strontium ruthenium oxide SrRu2O6 (P-31m), (0001)-plane biaxial strain: -3% by SCAN => calculated band gap 0.0 eV; vs measured: unstrained SrRu2O6 (P-31m): band gap 0.4 eV (single crystal, 10 K, Ru L3 RIXS)
indium gallium arsenide In2GaAs3 (P3m1) by HSE06 hybrid DFT => calculated band gap 0.4 eV